Simulation summary

DFT (PBEsol) predicts that a free-standing 2D crystal of TiCrBr2Cl4 has an electron affinity of 5.01 eV. hybrid DFT (HSE06) gives a free-standing 2D crystal of monoclinic indium monoselenide (2 layers) an electron affinity of 3.68 eV. Experimentally, InSe (layered, R3m) has an electron affinity of 4.45 eV (few layers). WC predicts that the (11-20) face of B3As2Sb [P3m1] (3.5 Å film) has an electron affinity of 3.94 eV. rSCAN gives a free-standing 2D crystal of Sc3Sb2AsSe3Te6 (remark: doubtful) an electron affinity of 5.21 eV.